First-principles data

Task: estimate the HSE06 result for Ru2As3P [Pm, no. 6] (biaxial ε_∥ = +1.2%, (001) plane).
Answer: lattice constant a 5.389 Å, lattice constant b 2.973 Å, lattice constant c 6.075 Å, density 7.813 g/cm³, mean distance to the nearest neighbour 2.392 Å and shortest distance from As to its first shell of neighbours 2.414 Å

Q: What does mBEEF give for Ca8Pd5AuZn2 [Fmm2, no. 42] (Fmm2 atomic arrangement with 50% mixed pairs)?
A: The calculated band gap is 0.00 eV.

Q: What does r²SCAN give for V2Cu [Fmmm, no. 69] (biaxial ε_∥ = +2.4%, (001) plane)?
A: The volume is 13.0 Å³/atom.

Q: What does PBE0 give for C10H5Cl2NO2 [P-1] (at 2 GPa)?
A: The calculated band gap is 4.42 eV.

Q: What does PBEsol give for Nb2Co7 [C2/m, no. 12] (biaxial ε_∥ = +1.6%, (100) plane)?
A: The lattice constant a is 4.446 Å, the lattice constant b is 8.087 Å, the lattice constant c is 6.169 Å, the density is 9.467 g/cm³, the mean distance to the nearest neighbour is 2.344 Å and the shortest distance from Co to its first shell of neighbours is 2.223 Å.
In the lab, Nb2Co7 (C2/m) shows a = 4.587, b = 8.151, c = 6.222 Å (synchrotron powder X-ray diffraction, on the paper's own axes).

Q: What does SevenNet-0 (machine-learned potential) give for Fe5Ni4Si3 [Imm2, no. 44] (Imm2 atomic arrangement with 50% mixed pairs)?
A: The volume is 10.9 Å³/atom.

Q: What does HSE06 give for wurtzite-derived Mg2PN3 (ε_[001] = -0.75%, uniaxial)?
A: The onset of strong absorption (10 per μm) is 6.452 eV, the reflectance at 589 nm is 10.21 %, the refractive index at 589 nm is 1.939, the extinction coefficient at 589 nm is 0.000, the refractive index at 193 nm is 2.498 and the extinction coefficient at 193 nm is 0.141.

Task: estimate the r2SCAN+D3(BJ) result for W2SeTe3 [Pm, no. 6].
Answer: formation energy -0.22 eV/atom

Q: What does HSE06 give for Fe2RhCo2NiGa2 [P-4m2]?
A: The volume is 12.5 Å³/atom.

Q: What does LDA give for HfSn3SSe7 [P3m1, no. 156]?
A: The formation energy is -0.61 eV/atom.

Task: estimate the GLLB-SC result for SnGe3Se3Te [Pm] (+1.12% shear strain between [010] and [100]).
Answer: electron effective mass 0.44 m_e

Q: What does r²SCAN give for Ag7Ge [Fm-3m, no. 225] (biaxial ε_∥ = +0.5%, (001) plane)?
A: The volume is 17.4 Å³/atom.

Task: estimate the r²SCAN result for BaIrGa6 [P4/mmm, no. 123].
Answer: lattice constant a 4.403 Å, lattice constant c 8.272 Å, density 7.746 g/cm³ and mean distance to the nearest neighbour 2.671 Å

Q: What does BLYP give for CsAgCdSe2 [I-4m2, no. 119] (remark: without LO-TO splitting)?
A: The highest zone-center phonon is 149 cm-1.

Task: estimate the PBEsol result for ScHf2TiC4 [P2/m, no. 10].
Answer: formation energy -0.79 eV/atom

Task: estimate the r2SCAN+D4 result for C14H12O8S4 [P-1, no. 2] (ε_[001] = -0.5%, uniaxial).
Answer: electron effective mass 3.15 m_e

Task: estimate the HSE06 result for MgCd4S3Te2 [R3m, no. 160] (ε_[0001] = +1.5%, uniaxial).
Answer: mean transverse strain -0.440 %

Task: estimate the r²SCAN result for Mo4Cu3 [Fmmm] (+2.4% uniaxial strain along [001]).
Answer: lattice constant a 3.311 Å, lattice constant b 3.935 Å, lattice constant c 30.16 Å, density 9.713 g/cm³, mean distance to the nearest neighbour 2.571 Å and shortest distance from Mo to its first shell of neighbours 2.571 Å

Q: What does PBEsol give for CaTiO3 [I4/m] (on the lattice of PbTiO3)?
A: The hole mass (harmonic mean over directions) is 2.177 m_e.

Task: estimate the HSE06 result for ReCo3 [P63/mmc, no. 194].
Answer: calculated band gap 0.00 eV

Q: What does HSE06 give for Pt7NiGe4 [C2/m, no. 12]?
A: The formation energy is -0.44 eV/atom.

Task: estimate the rVV10 result for Si6H14O5 [C2] (at 3 GPa).
Answer: volume 10.2 Å³/atom

Task: estimate the r²SCAN result for Zr3PtNiZnAl3 [P-6, no. 174].
Answer: density of states within about 0.2 eV of the Fermi level 0.410 states/eV per atom, shear modulus (Hill average) 74.63 GPa, Young's modulus (Hill average) 190.5 GPa, elastic constant C11 226.6 GPa, elastic constant C12 88.69 GPa and elastic constant C13 112.9 GPa

Task: estimate the HSE06+D3 result for GaB3N2As2 [Pmm2, no. 25].
Answer: volume 14.9 Å³/atom

Q: What does r²SCAN give for In4GaP4Sb [Imm2, no. 44]?
A: The electron effective mass is 0.06 m_e.

Task: estimate the MACE-MPA-0 (machine-learned potential) result for SiSe [F-43m, no. 216] (remark: doubtful: it includes the strain energy of another functional's geometry).
Answer: energy relative to the Cmc21 structure 647.8 meV/atom

Q: What does LDA give for BaIr2Ga5 [Immm]?
A: The calculated band gap is 0.00 eV.

Task: estimate the PET-MAD-S 1.6+D3(BJ) (machine-learned potential) result for In7GaSe4S4 [P3m1, no. 156] (biaxial ε_∥ = +3%, (0001) plane).
Answer: volume 28.3 Å³/atom

Task: estimate the PET-OMat-S (machine-learned potential) result for PdNiAuIn [Pmmm].
Answer: shear modulus (Hill average) 49.93 GPa, Young's modulus (Hill average) 133.8 GPa, Poisson's ratio (Hill average) 0.340, longitudinal speed of sound in a polycrystal 4.080 km/s, transverse speed of sound in a polycrystal 2.010 km/s and elastic Debye temperature 266.6 K

Q: What does r2SCAN+D3(BJ) give for C6N4 [P21/c] (at 8 GPa)?
A: The volume is 11.2 Å³/atom.

Q: What does WC give for FeNi [Pmma]?
A: The density of states within about 0.2 eV of the Fermi level is 0.832 states/eV per atom, the mean Fermi velocity is 3.013 10⁵ m/s, the spin polarisation near the Fermi level is -61.67 % and the largest spin moment on one atom is 2.610 μB.
Measurements on FeNi (alloy, Fm-3m) find an ordered moment of 2.6 μB (for Fe, neutron diffuse scattering).

Task: estimate the MACE-MPA-0 (machine-learned potential) result for K2ZrTaC6 [Fm-3m, no. 225].
Answer: volume 17.2 Å³/atom